Q: What does LAK give for ordered Ca$_{0.5}$Sr$_{0.5}$RuO$_3$ (space group Fm$\bar{3}$m, no. 225)?
A: The calculated VBM–CBM gap is 0.0 eV.

Q: What does MACE-MPA-0 (machine-learned potential) give for PtNi$_3$GeSi$_3$ (space group Pm, no. 6)?
A: The lowest q = 0 optical phonon frequency ν$_{opt}$ (minus sign if imaginary) is 95.13 cm^-1.

Task: estimate the r2SCAN result for Al$_3$PAs$_2$ (space group Imm2, no. 44) (remark: doubtful).
Answer: conduction-band effective mass 0.32 m_0

Q: What does PBEsol give for GeMgO₆Ti₂ (space group R3) ((112̄0) plane strained biaxially by +1.5%)?
A: The cell volume per atom is 11 Å3/atom.

Task: estimate the PET-OMat-S (machine-learned potential) result for BaGe (space group Cmcm) (+2% uniaxial strain along [001]).
Answer: cell volume per atom 35 Å3/atom
Experiment gives unstrained BaGe (Cmcm) a volume of 32.45 Å³/atom (diffraction).

Q: What does SevenNet-l3i5 (machine-learned potential) give for ordered CuBr$_{0.5}$I$_{0.5}$ (space group Pmc2$_1$, no. 26)?
A: The cell volume per atom is 26 Å3/atom.

Task: estimate the WC result for the indium gallium aluminum antimonide InGaAlSb$_3$ (space group Cm, no. 8) (remark: doubtful: it includes the strain energy of another functional's geometry).
Answer: E$_{form}$ -0.1 eV atom⁻¹

Task: estimate the PBEsol result for SrTiO3 (space group Amm2) (on the lattice of BaTiO3).
Answer: mean clamped-ion dielectric constant 5.236 and polarization-averaged long-wavelength refractive index 2.288
Experimentally, unstrained SrTiO3 (Pm-3m) has an electronic permittivity of 5.8 (powder, infrared reflectivity fit) and a refractive index of 2.3853 (at 640 nm).

Q: What does LDA give for B19 MoIr (+2% uniaxial strain along [010])?
A: The density of states N(E) averaged over approximately E$_F$ ± 0.2 eV is 0.693 states/eV per atom and the mean carrier speed at the Fermi energy is 5.527 10⁵ m/s.

Q: What does rev-vdW-DF2 give for HfNbN2 (space group C2)?
A: The density of states N(E) averaged over approximately E$_F$ ± 0.4 eV is 0.331 states/eV per atom.

Q: What does PBE+U give for the thallium nickel vanadium oxide Tl$_2$NiVO$_4$ (space group Imma, no. 74)?
A: The magnetic moment is 0.4 μB/atom.

Q: What does LAK give for CrTi4NbN6 (space group P-3m1)?
A: The density of states N(E) averaged over approximately E$_F$ ± 0.4 eV is 0.374 states/eV per atom, the DOS spin polarization near E$_F$ is -1.67 % and the maximum site-projected spin moment is 2.537 μ_B.